Calculated properties

1. trigonal Pb3S2Se (P-3m1), Cl_S center, 1 of 8 replaced: DFT (PBEsol) lattice parameter a 4.237 angstrom, lattice constant c 10.32 angstrom, mean distance between the dopant and its 6 nearest neighbours 3.062 angstrom, volume change per atom 0.992 %
2. TiSiC2 (R3m): DFT (PBE) lattice parameter a 3.192 angstrom, lattice constant c 16.11 angstrom, crystallographic density Dx 3.504 g/cm^3, mean nearest-neighbour (NN) spacing 1.939 angstrom, average distance from Ti to its 4 nearest neighbors 2.026 angstrom
3. PtNiSi2 (Pmc21): DFT (PBEsol) lattice parameter a 3.430 angstrom, b 5.784 angstrom, lattice constant c 5.371 angstrom
4. rhombohedral ScAlSb2 (scandium aluminum antimonide) (R3m): DFT (PBE) lattice parameter a 4.465 angstrom, lattice constant c 23.05 angstrom
5. hexagonal ZrMoN2 (zirconium molybdenum nitride) (P-6m2), W_Mo center, 25% W substitution: r2SCAN meta-GGA lattice parameter a 3.640 angstrom, lattice constant c 4.453 angstrom, mean distance between the dopant and its 5 nearest neighbours 2.097 angstrom, volume change per atom 0.057 %
6. rhombohedral ZnCdSn2O6 (zinc cadmium tin oxide) (R3), Ga_Sn center (site 2 of 2), 1 of 8 replaced: DFT (PBEsol) lattice parameter a 5.382 angstrom, lattice constant c 14.32 angstrom, mean distance between the dopant and its 6 nearest neighbours 2.031 angstrom, volume change per atom -1.484 %
7. orthorhombic Fe3CoB4 (iron cobalt boride) (Amm2): DFT (PBEsol) lattice parameter a 6.010 angstrom, b 2.809 angstrom, lattice constant c 7.287 angstrom
8. cubic W (Im-3m): DFT (PBEsol) lattice parameter a 3.154 angstrom; vs experiment: a = 3.165 Å (powder, X-ray diffraction standard value)
9. orthorhombic InAl2P3 (indium aluminum phosphide) (Imm2): DFT (PBEsol) lattice parameter a 3.960 angstrom, b 11.87 angstrom, lattice constant c 5.600 angstrom
10. rhombohedral PtCo3GeSi3 (R3), Ga_Co center, 16.7% Ga substitution: DFT (PBE) lattice parameter a 6.475 angstrom, lattice constant c 8.612 angstrom, mean distance between the dopant and its 13 nearest neighbours 2.748 angstrom, volume change per atom 6.661 %
11. PtNiAl2 (Pmn21), Ga substituting for Ni, 12.5% Ga: DFT (PBEsol) lattice parameter a 4.135 angstrom, b 5.185 angstrom, lattice constant c 5.172 angstrom, mean distance between the dopant and its 11 nearest neighbours 2.707 angstrom, volume change per atom 1.873 %
12. tetragonal Mg2CdHg2S5 (magnesium cadmium mercury sulfide) (I-4m2): DFT-LDA lattice parameter a 4.076 angstrom, lattice constant c 28.24 angstrom, crystallographic density Dx 5.113 g/cm^3, mean nearest-neighbour (NN) spacing 2.467 angstrom, closest atom–atom distance 2.424 angstrom
13. SrAl4 (I4/mmm): r2SCAN meta-GGA lattice parameter a 4.441 angstrom, lattice constant c 11.23 angstrom; vs experiment: a = 4.489, c = 11.276 Å (single crystal, 293 K, single-crystal X-ray diffraction)
14. orthorhombic ZrHf4C2N3 (Imm2): DFT (PBE) lattice parameter a 3.255 angstrom, b 4.593 angstrom, lattice constant c 16.26 angstrom, crystallographic density Dx 11.90 g/cm^3, mean nearest-neighbour (NN) spacing 2.275 angstrom, closest atom–atom distance 2.259 angstrom
15. B1 MgS, Sb_S center, 1 of 27 replaced: r2SCAN meta-GGA lattice parameter a 5.237 angstrom, mean distance between the dopant and its 6 nearest neighbours 2.771 angstrom, volume change per atom 1.968 %
16. anti-K2NiF4-type Bi2Ca4O: DFT (PBEsol) lattice parameter a 4.695 angstrom, lattice constant c 16.35 angstrom; vs experiment: a = 4.719 Å
17. monoclinic Bi2Sb2STe5 (Cm): r²SCAN+D3(BJ) lattice parameter a 7.417 angstrom, b 4.280 angstrom, lattice constant c 20.42 angstrom
18. rhombohedral SnPbSeTe (R3m), Sb_Sn center, 1 of 7 replaced: DFT (PBE) lattice parameter a 4.458 angstrom, lattice constant c 22.23 angstrom, mean distance between the dopant and its 6 nearest neighbours 3.058 angstrom
19. rhombohedral MoRe intermetallic (R-3m): DFT (PBE) lattice parameter a 2.791 angstrom, lattice constant c 13.71 angstrom
20. Sb2SeTe2, Bi substituting for Se in a sheet, under +1.2% of biaxial strain in its plane, 1 in 7: DFT (PBE) lattice parameter a 4.283 angstrom, distance between the outermost atomic planes 7.125 angstrom, mean distance between the dopant and its 6 nearest neighbours 3.134 angstrom, areal strain based on area per atom 0.000 %
21. cubic perovskite HgCsF3, La_Hg center, 1 of 7 replaced: DFT (PBE) lattice parameter a 4.737 angstrom, mean distance between the dopant and its 6 nearest neighbours 2.317 angstrom, volume change per atom 4.198 %
22. ZrO2 (Pca21): r2SCAN meta-GGA lattice parameter a 5.287 angstrom, b 5.073 angstrom, lattice constant c 5.097 angstrom; vs experiment: a = 5.26, b = 5.068, c = 5.077 Å (diffraction, on the paper's own axes)
23. hexagonal VInP2I2 (P-6m2), Cl_I center, 1 of 8 replaced: PBE+D3(BJ) lattice parameter a 3.743 angstrom, lattice constant c 12.24 angstrom, mean distance between the dopant and its 3 nearest neighbours 2.806 angstrom, volume change per atom -1.679 %
24. rhombohedral CsRbH2 (cesium rubidium hydride) (R-3m): DFT (PBE) lattice parameter a 4.407 angstrom, lattice constant c 21.71 angstrom, crystallographic density Dx 3.007 g/cm^3, mean nearest-neighbour (NN) spacing 3.094 angstrom, closest atom–atom distance 3.065 angstrom
25. 3R-AlCuO2, Mg_Al center, 1-in-7 doping, with +0.8% equibiaxial strain parallel to (0001): DFT (PBEsol) lattice parameter a 2.874 angstrom, lattice constant c 16.86 angstrom, mean distance between the dopant and its 6 nearest neighbours 2.030 angstrom, volume change per atom -0.131 %
26. orthorhombic NbMoSe4 (niobium molybdenum selenide) (Pmmn): PBE+D3(BJ) lattice parameter a 3.353 angstrom, b 12.51 angstrom, lattice constant c 5.810 angstrom, crystallographic density Dx 6.880 g/cm^3, mean nearest-neighbour (NN) spacing 2.547 angstrom, average layer spacing d_avg 6.253 angstrom
27. hexagonal CaKCO3F (P-6m2), Ba_K center, 1 of 4 replaced: DFT (PBE) lattice parameter a 5.188 angstrom, lattice constant c 4.561 angstrom, mean distance between the dopant and its 9 nearest neighbours 2.781 angstrom, volume change per atom 2.325 %
28. tetragonal TiBrCl (P4/nmm): DFT-LDA lattice parameter a 4.411 angstrom, lattice constant c 6.216 angstrom, crystallographic density Dx 4.483 g/cm^3, mean nearest-neighbour (NN) spacing 2.686 angstrom, closest atom–atom distance 2.660 angstrom
29. zinc blende InSb (F-43m): DFT-LDA lattice parameter a 6.461 angstrom, crystallographic density Dx 5.827 g/cm^3, mean nearest-neighbour (NN) spacing 2.798 angstrom, closest atom–atom distance 2.798 angstrom; vs experiment: a = 6.48 Å (300 K), density = 5.8 g/cm³ (zincblende, 300 K)
30. SrCaTi2O6 (I-42m), Na substituting for Ca, 1 in 4: r2SCAN meta-GGA lattice parameter a 5.449 angstrom, lattice constant c 7.800 angstrom, mean distance between the dopant and its 8 nearest neighbours 2.674 angstrom, volume change per atom 0.273 %
31. tetragonal ZrTiN2 (zirconium titanium nitride) (P4/mmm): DFT (PBE) lattice parameter a 3.149 angstrom, lattice constant c 4.449 angstrom, crystallographic density Dx 6.288 g/cm^3, mean nearest-neighbour (NN) spacing 2.225 angstrom, closest atom–atom distance 2.225 angstrom
32. trigonal Cu3Sn2Bi intermetallic (P-3m1), As_Sn center (site 1 of 2), 8.33% As substitution: DFT (PBE) lattice parameter a 4.260 angstrom, lattice constant c 15.38 angstrom, mean distance between the dopant and its 6 nearest neighbours 2.642 angstrom, volume change per atom -0.776 %